Bi$_2$O$_2$Se (space group I4/mmm, no. 139) (P = 2.5 GPa) was studied in r2SCAN meta-GGA, where its calculated energy gap equals 0.91 eV. Ti$_4$InC$_2$Se (space group P$\bar{6}$m2, no. 187) was studied in SevenNet-l3i5 (machine-learned potential), where its G$_{Hill}$ equals 68.13 GPa, its polycrystalline Young's modulus (Hill) equals 175.8 GPa, its elastic modulus C$_{11}$ equals 237.7 GPa, its elastic modulus C$_{12}$ equals 92.06 GPa, its elastic modulus C$_{13}$ equals 87.30 GPa and its elastic modulus C$_{33}$ equals 250.9 GPa. rhombohedral ordered Ba₀.₅Sr₀.₅SO₄ (space group No. 148) (using the BaSrSe₂O₈ cell parameters) was studied in HISS+SOC, where its calculated direct gap E$_g$,dir equals 8.485 eV. Within HSE06 hybrid DFT, MgZn$_7$S$_6$Se$_2$ (space group P3m1, no. 156) is found to have a calculated direct gap E$_g$,dir of 2.739 eV and a harmonic mean of the directional hole effective masses of 0.457 m_0. Within HSE06 hybrid DFT, SnCuYS₃ (space group P2₁/m, monoclinic) is found to have an electron effective mass of 0.78 m_0. Within r2SCAN meta-GGA, NbAg$_4$ (space group I4/m, no. 87) (same cell size and shape as NbPd$_4$) (remark: without LO-TO splitting) is found to have a highest optical phonon frequency at Γ of 233 cm-1. MgCd$_3$S$_3$Se (space group P3m1, no. 156) (biaxially strained by +2.4% in the (0001) plane) was studied in WC, where its strain energy equals 7.762 meV atom⁻¹ and its average in-plane normal stress (+ tensile, − compressive) equals 1.995 GPa. Within HSE06 hybrid DFT, La$_2$Ag$_2$O$_5$ (space group C2/m, no. 12) (P = 2 GPa) is found to have a DOS within ~0.2 eV of E$_F$ of 0.188 states/eV per atom. Nb2MoPd (space group P4/mmm) was studied in r2SCAN meta-GGA, where its V/N equals 16.7 Å³/atom. Within HSE06 hybrid DFT, LuMn2Si2 (space group I4/mmm) (remark: doubtful) is found to have a formation energy of -0.49 eV/atom. As measured, unstrained AlAs (zinc blende, F-43m) has a highest zone-centre phonon of 363 cm⁻¹ (Raman). Within r2SCAN meta-GGA, AlAs (space group P4$_2$/mnm, no. 136) (-2.4% strain applied along the [110] axis) (remark: without LO-TO splitting) is found to have a highest optical phonon frequency at Γ of 383 cm-1. Within DFT-LDA, MgYInCu (space group F$\bar{4}$3m, no. 216) (same cell size and shape as MgYAgCu) is found to have a calculated energy gap of 0.00 eV. When ZrO2 (phase not stated) is measured, the band gap is 5.8 eV. cotunnite-type ZrO$_2$ was studied in TM, where its calculated energy gap equals 2.87 eV. MgZn$_3$S$_4$ (space group P$\bar{4}$m2, no. 115) was studied in r2SCAN meta-GGA, where its ρ equals 3.563 g/cm^3, its mean nearest-neighbor separation equals 2.353 Å, its a-axis length equals 3.853 Å, its unit-cell edge length c equals 10.94 Å and its mean distance between the magnesium site and the 4 closest atoms equals 2.428 Å. Within rVV10, Ta$_2$MoSe$_4$Te$_2$ (space group P3m1, no. 156) (-3.6% strain applied along the [11$\bar{2}$0] axis) is found to have a V/N of 24.2 Å³/atom. PbGe7 (space group I-42m) was studied in PET-OMAD-S (machine-learned potential), where its K$_0$ equals 55 GPa. Within PET-OMat-S (machine-learned potential), CuNiSb (space group P4/nmm, no. 129) is found to have an elastic modulus C$_{44}$ of 43.00 GPa, a ν$_H$ of 0.324, a longitudinal sound velocity v$_l$ (polycrystalline) of 4.221 km/s, a transverse acoustic velocity v$_T$ in polycrystalline form of 2.154 km/s and a Debye characteristic temperature from elastic data of 287.6 K. Within r²SCAN+D3(BJ), Hf$_4$S$_2$Se$_5$Te (space group P3m1, no. 156) (remark: without LO-TO splitting) is found to have a highest optical phonon frequency at Γ of 303 cm-1. HfMo$_2$Si$_6$ (space group C222, no. 21) was studied in r2SCAN meta-GGA, where its calculated energy gap equals 0.00 eV. Within r2SCAN meta-GGA, LiInO2 (space group I-42d) is found to have a harmonic mean of the directional hole effective masses of 0.929 m_0 and a max. Γ phonon freq. (computed cell) of 613.4 cm-1. Mg$_2$SSe (space group R$\bar{3}$m, no. 166) was studied in PET-OMat-S (machine-learned potential), where its V/N equals 19.3 Å³/atom. Within PET-OMAD-S (machine-learned potential), Pt$_2$Zn$_5$Au (space group I4/mmm, no. 139) is found to have a V/N of 14.4 Å³/atom. Within HSE06+D3(BJ), TaMoS$_3$Te (space group P3m1, no. 156) is found to have a formation energy of -0.97 eV/atom. Within PET-OMAD-S (machine-learned potential), MgBeGe$_2$P$_4$ (space group I$\bar{4}$, no. 82) (biaxially strained by -2% in the (110) plane) is found to have a lowest q = 0 optical phonon frequency ν$_{opt}$ (minus sign if imaginary) of 103.0 cm-1.